{"formula": "B2 CoAl", "sg": "Pm-3m", "xc": "BLYP", "m_spin(Co) [Bohr magnetons]": 0.00}
{"formula": "orthorhombic PdS2", "sg": "Pbca", "case": "on the r2SCAN structure", "xc": "r2SCAN0", "theoretical Eg [eV]": 2.0, "experiment": "band gap = 0.8 eV (powder, upper end of quoted experimental range 0.7-0.8 eV)"}
{"formula": "LaPt", "sg": "Cmcm", "xc": "r2SCAN", "cell parameter a [angstrom]": 3.989, "cell length b [angstrom]": 11.148, "c-axis length [angstrom]": 4.547, "experiment": "a = 3.974, b = 11.037, c = 4.558 Å (on the paper's own axes)"}
{"formula": "rock-salt CaTe", "sg": "Fm-3m", "xc": "LAK", "elastic constant C33 [GPa]": 85.7, "elastic constant C44 [GPa]": 21.2, "elastic constant C66 [GPa]": 21.2}
{"formula": "calcium diiodide", "sg": "No. 164", "xc": "revTPSS", "remark": "it relaxed far from the starting structure", "cell parameter a [angstrom]": 4.520, "c-axis length [angstrom]": 8.788, "experiment": "a = 4.48 Å (CdI2 type)"}
{"formula": "rutile-type zinc(II) fluoride", "xc": "revTPSS", "orientation-averaged shear modulus G [GPa]": 36.5, "polycrystalline Young's modulus E [GPa]": 98.4, "polycrystalline Poisson's ratio ν": 0.348, "elastic constant C11 [GPa]": 126, "elastic constant C12 [GPa]": 92.4, "elastic constant C13 [GPa]": 90.1, "experiment": "shear modulus = 39.4 GPa, Poisson's ratio = 0.341 (rutile, 298 K, Hill average of single-crystal constants, ultrasonic pulse), C11 = 125.5 GPa, C12 = 91.8 GPa, C13 = 83 GPa"}
{"formula": "potassium cyanide", "sg": "No. 59", "xc": "B3LYP", "remark": "in the model cell's axes, which needn't be the real crystal's", "elastic constant C11 [GPa]": 25.8, "elastic constant C12 [GPa]": 4.5, "elastic constant C13 [GPa]": 15.8, "elastic constant C33 [GPa]": 36.7, "elastic constant C44 [GPa]": 1.3, "elastic constant C66 [GPa]": 5.2}
{"formula": "cubic europous fluoride", "xc": "r2SCAN", "bulk modulus [GPa]": 77, "experiment": "bulk modulus = 64.4 GPa (fluorite, 300 K, adiabatic, ultrasonic pulse)"}
{"formula": "δ-aluminum oxide hydroxide", "sg": "No. 31", "xc": "RPBE", "theoretical Eg [eV]": 5.3}
{"formula": "hexaindium heptasulfide", "sg": "No. 11", "case": "at the r²SCAN equilibrium geometry", "xc": "LC-ωPBE", "theoretical Eg [eV]": 5.0, "experiment": "band gap = 0.93 eV (optical band-edge spectroscopy)"}
{"formula": "tetragonal gadolinium dicarbide", "xc": "rVV10", "average volume per atom [Å^3/atom]": 15}
{"formula": "Ag2Y", "sg": "No. 139", "xc": "r2SCAN+D3", "average volume per atom [Å^3/atom]": 21}